Simulation summary

PBEsol gives Ni2In3 (space group P-3m1) (biaxial ε_∥ = +1.5%, (11-20) plane) a cell length a of 4.378 Å, a c-axis lattice parameter of 5.356 Å, a calculated density of 8.749 g/cm^3, an average nearest-neighbor distance of 2.628 Å, a distance from indium to the closest atom in its first coordination shell of 2.614 Å and a first-shell In bond distance (max.) of 3.186 Å. Measurements on unstrained Ni2In3 (δ', D5_13, P-3m1) find a = 4.39, c = 5.3 Å.

r²SCAN predicts that C15 ZrMo2 (space group Fd-3m) has a cell length a of 7.592 Å, a calculated density of 8.595 g/cm^3, an average nearest-neighbor distance of 2.839 Å, a distance from molybdenum to the closest atom in its first coordination shell of 2.684 Å and a first-shell Mo bond distance (max.) of 2.684 Å. Measurements on ZrMo2 (Fd-3m) find a = 7.58 Å (C15) and a density of 8605 kg/m³ (C15 Laves, polycrystal, X-ray density).

PBE gives GaAlNP (space group P-6m2) a cell length a of 3.727 Å, a c-axis lattice parameter of 5.238 Å, a calculated density of 3.733 g/cm^3 and an average nearest-neighbor distance of 2.152 Å.

PBEsol gives TiFe (space group Pm-3m) a cell length a of 2.917 Å, a calculated density of 6.942 g/cm^3, an average nearest-neighbor distance of 2.526 Å, a distance from iron to the closest atom in its first coordination shell of 2.526 Å and a first-shell Fe bond distance (max.) of 2.526 Å. As measured, it has a = 2.976 Å and a density of 6.5 g/cm³ (CsCl type).

PBE gives Ho2Ni2In (space group P4/mbm) a cell length a of 7.357 Å and a c-axis lattice parameter of 3.641 Å.

r²SCAN predicts that Li2BiSbS4 (space group Pmma) (at 0.5 GPa) has a cell length a of 5.541 Å, a b of 5.342 Å, a c-axis lattice parameter of 11.11 Å, a calculated density of 4.775 g/cm^3, an average nearest-neighbor distance of 2.671 Å and a distance from sulfur to the closest atom in its first coordination shell of 2.671 Å.

PBE predicts that Zn2PbSn (space group Pm) (biaxial ε_∥ = +2%, (001) plane) has a cell length a of 4.239 Å, a b of 4.250 Å, a c-axis lattice parameter of 5.561 Å, a calculated density of 8.121 g/cm^3, an average nearest-neighbor distance of 2.773 Å and a distance from tin to the closest atom in its first coordination shell of 2.939 Å.

PBE predicts that ordered AlP0.75As0.25 (space group P-4m2) (biaxial ε_∥ = +1.5%, (001) plane) has a cell length a of 3.993 Å, a c-axis lattice parameter of 10.95 Å, a calculated density of 2.624 g/cm^3, an average nearest-neighbor distance of 2.413 Å, a distance from arsenic to the closest atom in its first coordination shell of 2.466 Å and a first-shell As bond distance (max.) of 2.466 Å.